Simulation summary

When PbCrO(BO3) (Pnma) is measured, the volume is 12.00 Å³/atom (diffraction). r2SCAN predicts that PbCrO(BO3) (space group Pnma) has an average volume per atom of 12.2 A^3/atom.